Simulation summary

Compound, Space group, System, Method, Remark, Result, measured
trigonal MoIr3Si5 (molybdenum iridium silicide), P3m1, -, HSE, -, computed energy gap 0.0 eV, -
trigonal Y-Pt-Pb-Ga compound Y2Pt4PbGa, P312, -, BEEF-vdW, doubtful: it includes the strain energy of another functional's geometry, formation energy -0.9 eV per atom, -
tetragonal La3Cr2N6 (lanthanum chromium nitride), I4/mmm, opposite spins on successive (110) layers, r²SCAN, -, volume per atom 14 Å³ per atom, -
Ir7Ga3, C2/m, -, MACE-MPA-0 (machine-learned potential), without LO-TO splitting, highest phonon wavenumber at q = 0 (without LO–TO splitting) 264 cm-1, -
Fe3Ge, Pm-3m, spins up-up-down, SCAN+rVV10, -, DOS near EF (about ±0.2 eV) 0.642 states/eV per atom; mean Fermi speed 3.040 10⁵ m/s; spin polarization near the Fermi level -11.37 %; largest atomic spin magnetic moment 2.729 μB, "Fe3Ge (Pm-3m): ordered moment 2.2 μB (for Fe, magnetization and Mossbauer spectroscopy)"
cubic Ba2RuFeO6 (barium ruthenium iron oxide), Fm-3m, uniaxially strained by +1.5% along [111], HSE, -, computed energy gap 1.4 eV, -
tetragonal Ag-Cu-Bi compound AgCuBi, I4/mmm, "+2.4% strain along the [100] axis, no transverse cell relaxation", HSE, -, computed energy gap 0.0 eV, -
rhombohedral Be2Zn3Se5 (beryllium zinc selenide), R3m, -, GGA-PBEsol, -, formation energy -0.7 eV per atom, -
cubic Mg-Ta-Ru-Ir compound MgTaRuIr, F-43m, -, GGA-PBEsol, -, VRH shear modulus G 125.4 GPa; Young's modulus (Voigt–Reuss–Hill average) 319.4 GPa; elastic constant C11 394.5 GPa; elastic constant C12 155.1 GPa; elastic constant C44 129.3 GPa; Voigt-Reuss-Hill Poisson ratio ν_VRH 0.273, -
orthorhombic AlO (aluminum oxide), Imm2, ε_biax = -1% in the (010) plane, HSE, -, lattice parameter a 2.924 angstrom; lattice parameter b 8.341 angstrom; c-axis length 4.721 angstrom; theoretical density 2.480 g/cm^3; average nearest-neighbor distance ⟨dNN⟩ 1.801 angstrom; min. Al–1NN distance 1.801 angstrom, -
triclinic C3H3N7O3, P-1, ε_biax = -0.8% in the (100) plane, rVV10, -, strain-induced change in total energy 0.145 meV atom⁻¹; average of the two in-plane principal stresses (tension taken as positive) -0.257 GPa, -
orthorhombic LaInS3 (lanthanum indium sulfide), Cmc2_1, -, HSE06+D3(BJ), doubtful: it includes the strain energy of another functional's geometry, formation energy -1.6 eV per atom, -
orthorhombic Al4CO4, Cmc2_1, [010]–[100] shear strain: +2.25%, LAK, doubtful, hole eff. mass (directional harmonic avg.) 6.176 m₀, -
trigonal ScAl6GaAs8 (scandium aluminum gallium arsenide), P3m1, -, r²SCAN, -, "computed direct gap Eg,dir 1.613 eV", -
tetragonal Pb3Zn2S5 (lead zinc sulfide), I-4m2, -, r²SCAN, -, formation energy -0.6 eV per atom, -
BaSr3Pd, I4mm, -, HSE03, -, elastic constant C33 20.52 GPa; elastic constant C44 9.08 GPa; Voigt-Reuss-Hill Poisson ratio ν_VRH 0.224; polycrystalline longitudinal sound velocity 2.794 km/s; aggregate shear-wave velocity VS 1.666 km/s; θD from elastic constants 150.5 K, -
rhombohedral Y6NbS12 (yttrium niobium sulfide), R-3, -, GGA-PBEsol, -, DOS near EF (about ±0.4 eV) 0.458 states/eV per atom, -
WO3, Pbcn, at 12 GPa, MACE-MPA-0 (machine-learned potential), -, volume per atom 12 Å³ per atom, WO3 (P21/c) at ambient pressure: volume 13.22 Å³/atom (diffraction)
hexagonal Ba6GaBiSb (barium gallium bismuth antimonide), P-6, -, r²SCAN, -, formation energy -0.8 eV per atom, -
Nb7Ni, Im-3m, on the lattice of V7Ni, r²SCAN, -, DOS near EF (about ±0.2 eV) 0.689 states/eV per atom; VRH shear modulus G 139.2 GPa; Young's modulus (Voigt–Reuss–Hill average) 379.9 GPa; elastic constant C11 662.5 GPa; elastic constant C12 369.3 GPa; elastic constant C44 134.5 GPa, -
orthorhombic Cu2CdSnO4 (copper cadmium tin oxide), Imm2, -, SCAN, not the ground state, magnetization M 0.3 Bohr magnetons per atom, -
trigonal La2Cs2SSe3, P3m1, -, r²SCAN, -, elastic constant C13 20.28 GPa; elastic constant C33 60.04 GPa; elastic constant C44 18.42 GPa; Voigt-Reuss-Hill Poisson ratio ν_VRH 0.265; polycrystalline longitudinal sound velocity 3.557 km/s; aggregate shear-wave velocity VS 2.013 km/s, -
trigonal Mg2SiSe4, P-3m1, -, MACE-MPA-0 (machine-learned potential), -, VRH shear modulus G 13.80 GPa; Young's modulus (Voigt–Reuss–Hill average) 37.05 GPa; elastic constant C11 47.39 GPa; elastic constant C12 33.06 GPa; elastic constant C13 24.61 GPa; elastic constant C33 104.9 GPa, -
triclinic Au2N4TeSe, P-1, "P-1-ordered, unlike-pair fraction 100%", DFT-LDA, doubtful: it includes the strain energy of another functional's geometry, formation energy 0.0 eV per atom, -
WNi7, P-6m2, +1.5% uniaxial strain along [1-100], r²SCAN, -, "DOS near EF (about ±0.2 eV) 0.918 states/eV per atom; strain-induced change in total energy 1.970 meV atom⁻¹; uniaxial stress (+ tensile, − compressive) 3.948 GPa", -
cubic Be-Fe compound Be5Fe, F-43m, uniaxially strained by -1.5% along [001], optB88-vdW+SOC, -, DOS near EF (about ±0.2 eV) 0.535 states/eV per atom; largest atomic spin magnetic moment 1.234 μB; magnitude of the largest atomic orbital magnetic moment 0.092 μB, -
CaYCu2Sn2, P-3m1, -, GGA-PBEsol, -, DOS near EF (about ±0.2 eV) 0.436 states/eV per atom; VRH shear modulus G 39.44 GPa; Young's modulus (Voigt–Reuss–Hill average) 97.44 GPa; elastic constant C11 147.4 GPa; elastic constant C12 35.36 GPa; elastic constant C13 38.57 GPa, -
In2Ga3P4As, Cm, at 4 GPa, vdW-DF-cx, -, hole eff. mass (directional harmonic avg.) 0.186 m₀, -
La4Zn4InSn3, Pm, -, PET-OMat-S (machine-learned potential), without LO-TO splitting, highest phonon wavenumber at q = 0 (without LO–TO splitting) 170 cm-1, -
rhombohedral Nb2Ta2SiC2, R3m, "+2.4% biaxial strain in (0001), no Poisson relaxation", vdW-DF2, -, DOS near EF (about ±0.2 eV) 0.616 states/eV per atom, -
rhombohedral AuVO3 (gold vanadium oxide), R-3, -, r²SCAN, -, volume per atom 12 Å³ per atom, -
triclinic C14H14Cl2N2OZn, P-1, external pressure of 3 GPa, HSE06+D3(BJ), -, volume per atom 9 Å³ per atom, "C14H14Cl2N2OZn (P-1) at ambient pressure: volume 11.29 Å³/atom (293 K, diffraction)"